HfTa3NbC5 (#44), (001) in-plane biaxial strain of +1.5%, no out-of-plane cell relaxation; PBE; electronic density of states near the Fermi level (within about 0.2 eV) 0.296 states/eV per atom; total energy per atom referenced to zero strain 11.35 meV/atom; average in-plane normal stress (+ tensile, − compressive) 10.34 GPa
As4O4SeTe (#12); MACE-MPA-0 (machine-learned potential); average volume per atom 20.5 Å³ per atom
ordered InSe0.5S0.5 (#187); PBE+D3(BJ); bulk modulus 29 GPa
ordered W0.5Mo0.5Te2 (#187); LDA; CBM effective mass 0.40 m_e
IrSnO4 (#65); PBE; maximum first-shell Ir–neighbour separation r_max 2.021 Å
BiSbO4 (#115); PBE+D3; calculated bandgap energy 0.00 eV
MgZnSi2O6 (#146); PBE; reciprocal of the direction-averaged inverse hole effective mass 2.243 m_e
δ-MoN (#186), -4.5% axial strain along [0001] at fixed cross-section; PBEsol (remark: doubtful: the average over energy may be far from the value at the Fermi level itself, and can even change the other way); electronic density of states near the Fermi level (within about 0.4 eV) 0.362 states/eV per atom
CoCuC2 (#38), pressure: 3 GPa; PBE; calculated bandgap energy 0.00 eV
PbZrO3 (#38); LDA; average volume per atom 14.1 Å³ per atom [experiment: volume = 14.36 Å³/atom (diffraction)]
YSc2N3 (#15); LDA (remark: doubtful: it includes the strain energy of another functional's geometry); formation energy from the elements -2.43 eV/atom
ordered Mg0.75Hg0.25Se (#6); PBEsol; mean distance between the magnesium site and the 4 closest atoms 2.573 Å